DFT results

MACE-MPA-0 (machine-learned potential) run on tetragonal ordered ScW0.5Mo0.5 in P4mm, tetragonal finished: ΔEf = 0.04 eV per atom
DFT-HSE06 run on monoclinic MnFe3B4 in Cm, monoclinic finished: DOS near EF (about ±0.4 eV) = 0.250 states/eV per atom, spin polarisation near the Fermi level = -21.03 %, maximum spin magnetic moment on a single atom = 2.918 Bohr magnetons
HSE12 run on monoclinic Ba2LaNbO6 in C2/m, monoclinic, +4.5% shear strain between [010] and [100] finished: computed minimum direct band gap = 5.170 eV
HISS+SOC run on C2P2O6Te2 in C2/c, at 6 GPa finished: computed minimum direct band gap = 2.983 eV, hole eff. mass (directional harmonic avg.) = 0.456 m_e
MACE-MPA-0 (machine-learned potential) run on tetragonal LiBa4TaNb2O12 in I4/mmm, tetragonal finished: bulk modulus B0 = 115 GPa
DFT-r2SCAN run on TiMo in C2/m finished: ΘD (elastic) = 320.8 K
DFT-PBEsol run on monoclinic silver tantalate in C2/m, monoclinic finished: computed VBM–CBM gap = 1.58 eV
DFT-r2SCAN run on rhombohedral Be2Hg3SSe4 in R3m, rhombohedral finished: V/N = 23.6 Å^3/atom
DFT-PBEsol run on monoclinic FeAuAs4 in P2/m, monoclinic finished: mean distance between the As site and its first-shell neighbors = 2.407 Å
SCAN+rVV10 run on cubic Y2AuCd in Fm-3m, cubic finished: V/N = 23.7 Å^3/atom
DFT-PBEsol run on Ag2CdSiS2Se2 in C2, -0.8% uniaxial strain along [010] finished: hole eff. mass (directional harmonic avg.) = 0.978 m_e, ΔE vs. the undeformed cell = 0.145 meV atom⁻¹, axial stress under uniaxial loading (tensile positive) = -0.229 GPa
DFT-HSE06 run on monoclinic Cu2HgGeSTe3 in Cm, monoclinic (remark: doubtful) finished: computed VBM–CBM gap = 0.35 eV
DFT-r2SCAN run on TiFe5Co3 in Imm2 (remark: doubtful) finished: ΔEf = -0.18 eV per atom
DFT-PBEsol run on monoclinic Mg3CdBeSeTe4 in Cm, monoclinic finished: computed VBM–CBM gap = 1.42 eV
MS-B86bl run on cubic BaPbScTiO6 in F-43m, cubic finished: DOS near EF (about ±0.2 eV) = 0.618 states/eV per atom, maximum spin magnetic moment on a single atom = 0.000 Bohr magnetons
DFT-PBEsol run on orthorhombic LiMgLa2Ru2Si4 in C222, orthorhombic, +1.5% biaxial strain in the (001) plane finished: DOS near EF (about ±0.2 eV) = 0.773 states/eV per atom, ΔE vs. the undeformed cell = 4.706 meV atom⁻¹, average in-plane stress (σxx + σyy)/2 (tensile > 0) = 2.765 GPa
DFT-PBEsol run on monoclinic BeCdHgTe3 in Cm, monoclinic finished: bulk modulus B0 = 47 GPa
OFR2 run on cubic ZrCo2 in Fd-3m, cubic finished: V/N = 13.1 Å^3/atom; vs expt.: volume = 13.89 Å³/atom (diffraction)
DFT-HSE06 run on tetragonal Pt3In in I4/mmm, tetragonal finished: bulk modulus B0 = 211 GPa
DFT-PBEsol run on orthorhombic Cu2CdGeS2Te2 in Fmm2, orthorhombic finished: ΔEf = -0.24 eV per atom
PET-MAD-S 1.6 (machine-learned potential) run on tetragonal MoPd7 in I4/mmm, tetragonal finished: bulk modulus B0 = 181 GPa
DFT-PBEsol run on tetragonal Ti5W2 in I4/mmm, tetragonal finished: V/N = 16.3 Å^3/atom
DFT-r2SCAN run on BaVAs2O8 in C2/m, +1% biaxial strain in the (001) plane finished: lattice parameter a = 8.291 Å, cell parameter along the b axis = 5.499 Å, length of lattice vector c = 7.732 Å, theoretical density = 4.407 g/cm³, average distance from each atom to its closest neighbor = 1.797 Å, shortest V nearest-neighbour distance = 1.867 Å
DFT-r2SCAN run on hexagonal La12NiAuIn4 in P-62m, hexagonal finished: DOS near EF (about ±0.4 eV) = 1.115 states/eV per atom